Calculated properties

Sc₂Se₂Te, two-dimensional structure by r2SCAN => valence band maximum below the vacuum level 5.89 eV
Ga₂B₄N₃P₃ (Cm, no. 8) by PBE+D4 => density of states N(E) averaged over approximately EF ± 0.4 eV 0.085 states/eV per atom
MoVTe₄ (P-6m2, no. 187) by rev-vdW-DF2 => density ρ 7.222 g cm⁻³, nearest-neighbor distance averaged over all atoms 2.717 angstrom, unit-cell edge length a 3.559 angstrom, c-axis lattice parameter 13.78 angstrom, average distance from the Te site to its 3 nearest neighbors 2.717 angstrom
Mn₂OS (R-3m, no. 166), AFM, alternating (10-10) planes by LDA (VWN) => net spin moment 0.00 μ_B/atom
TiCrAlC (P-3m1, no. 164), (0001) biaxial strain, ε∥ = +2%, ε⊥ = 0 by PBEsol => density of states N(E) averaged over approximately EF ± 0.2 eV 0.481 states/eV per atom
palladium thiophosphate (P-3m1, no. 164), +1.5% [1-100] uniaxial strain by PBE+D3(BJ) => frequency of the lowest Γ-point optical mode (negative values denote imaginary frequencies) 78.69 cm^-1, orientationally averaged electronic relative permittivity εr,∞ 7.185, polarization-averaged long-wavelength refractive index 2.680
ordered Hf₀.₅Zr₀.₂₅Ti₀.₂₅O₂ (I-42m, no. 121), +3% (001) biaxial strain by PBE => unit-cell edge length a 5.197 angstrom, c-axis lattice parameter 10.33 angstrom, density ρ 7.426 g cm⁻³, nearest-neighbor distance averaged over all atoms 2.013 angstrom, d_min(Ti–first shell) 1.880 angstrom, longest center-to-vertex distance in the Ti coordination polyhedron 1.880 angstrom
ordered Ga₀.₈₇₅Al₀.₁₂₅P₀.₃₇₅As₀.₆₂₅ (Cm, no. 8) by PET-OMAD-S+D3(BJ) (machine-learned potential) => frequency of the lowest Γ-point optical mode (negative values denote imaginary frequencies) 55.01 cm^-1
ScSi₂TaO₈ (I-4m2, no. 119), +0.75% (110) biaxial strain by rSCAN => mh* (harmonic average over directions) 2.459 mₑ
SrPbTi₂O₆ (Fm-3m, no. 225) by PBE => enthalpy of formation -2.69 eV/atom
FeNbO2S2 (Pm), at 8 GPa by TPSS => net spin moment 0.17 μ_B/atom
HfSnSi₂O₈ (I-4m2, no. 119), -1% (110) biaxial strain by PBEsol => average volume per atom 10.6 Å³ per atom
NaZn2 (P6/mmm), at 8 GPa by PBEsol => density of states N(E) averaged over approximately EF ± 0.2 eV 0.268 states/eV per atom
HfVS4, sheet, -1.6% uniaxial strain in its plane, at right angles to a shortest lattice vector by SevenNet-l3i5 (machine-learned potential) => strain energy 1.362 meV per atom, σ2D (uniaxial, tensile positive) -0.794 N/m
ordered Ga₀.₅In₀.₅N (P4/mmm, no. 123) by PBEsol => average volume per atom 11.2 Å³ per atom
hafnium tetrabromide (P-43m, no. 215) by HSE06@PBE => theoretical minimum direct band gap 5.486 eV
SiV₂MoO₁₀, two-dimensional structure, uniaxial strain of +1.5% in the sheet plane, transverse to the shortest primitive vector by PBEsol => valence band maximum below the vacuum level 8.28 eV
PbSiGe₂ (P3m1, no. 156) by PET-OMat-S (machine-learned potential) => average volume per atom 27.2 Å³ per atom
C14 ZrOs₂, at 4.5 gigapascals by PBE => average volume per atom 16.7 Å³ per atom [experiment: ZrOs2 (P63/mmc) at ambient pressure: volume 16.57 Å³/atom (diffraction)]
CaPbTi2O6 (P4/mmm) by PBEsol => average volume per atom 11.7 Å³ per atom
Heusler VFe₂Al by TPSS (remark: doubtful) => density of states N(E) averaged over approximately EF ± 0.2 eV 0.049 states/eV per atom
PbCdTe2 (P-6m2), at 1.5 GPa by rev-vdW-DF2 => dilatation ΔV/V -6.632 %
BaSrO2 (R-3m), -4.5% biaxial strain in the (0001) plane, other dimensions held by WC => theoretical minimum direct band gap 2.395 eV
Sr3Sc3In2C2 (P-4m2) by PBEsol => average volume per atom 23.7 Å³ per atom